Simulation summary

At the DFT-LDA level, As1 N1 O2 Sr1 (I4/mcm, tetragonal) (on the lattice of SrSbNO2) (remark: doubtful) shows a DOS within ~0.4 eV of E_F of 0.457 states/eV per atom.
According to DFT-LDA, C2 Ge1 In4 (R3m, rhombohedral) (remark: doubtful: it includes the strain energy of another functional's geometry) has a formation enthalpy of 0.9 eV per atom.
According to r2SCAN+D4, Au1 Se2 Tl1 (I-4m2, tetragonal) has an average volume per atom of 25 Å³ per atom.
At the GGA-PBE level, As2 Ga2 In3 P3 (Imm2, orthorhombic) shows an average volume per atom of 26 Å³ per atom.
According to GGA-PBE, Hf2VTaSi4 (Pmmm) has an average volume per atom of 16 Å³ per atom.
At the GW (G0W0@PBE) level, AsF5 (I4/m) shows a computed minimum direct band gap of 7.870 eV.
According to WC, Sr2HfNbO6 (P4/mmm) has a DOS within ~0.2 eV of E_F of 0.270 states/eV per atom.
According to GGA-PBEsol, Mo (Im-3m) (at 6 GPa) has a lattice parameter a of 3.110 Å, a calculated density of 10.59 g/cm^3, a mean nearest-neighbour (NN) spacing of 2.694 Å, a shortest bond length from Mo to its first coordination sphere of 2.694 Å, a maximum first-shell Mo–neighbour separation r_max of 2.694 Å and a relative volume change of -2.025 %. Experimentally, Mo (bcc, Im-3m) at ambient pressure has a density of 10.22 g/cm³ (293 K). Experimentally, Mo (body-centred cubic, Im-3m) at ambient pressure has a = 3.147 Å.
At the optB88-vdW level, S2 Se2 Ta1 W1 (P3m1, trigonal) (-1.5% uniaxial strain along [11-20]) shows a DOS within ~0.2 eV of E_F of 0.432 states/eV per atom.
According to SevenNet-0 (machine-learned potential), Al1 S3 Y1 (Imma, orthorhombic) has an average volume per atom of 20 Å³ per atom.
According to GGA-PBE, SiGe (I-4m2) has a softest optical mode frequency at q = 0 (negative if unstable) of 72.92 cm^-1.
According to GGA-PBE, LaLuAl2O6 (I-42m) (+1.5% biaxial strain in the (001) plane, other dimensions held) has a conduction-band effective mass of 0.80 m₀.
According to rSCAN, Ca1 O6 Sn1 Sr1 Ti1 (Pmmm, orthorhombic) (at 2.5 GPa) has a computed minimum direct band gap of 3.467 eV.
At the GGA-PBEsol level, Mn1 Pt1 Sr1 (Imma, orthorhombic) (remark: not the ground state) shows a DOS within ~0.2 eV of E_F of 0.775 states/eV per atom, a spin polarization near the Fermi level of -46.70 % and a max. atomic spin moment m_s of 3.488 μ_B.
At the PET-MAD-S 1.6 (machine-learned potential) level, Hf1 N3 Ta1 Zr1 (P3m1, trigonal) (at 20 GPa) shows an average volume per atom of 11 Å³ per atom.
At the SevenNet-0+D3(BJ) (machine-learned potential) level, LuInGa2O6 (P-3m1) shows a bulk modulus of 171 GPa.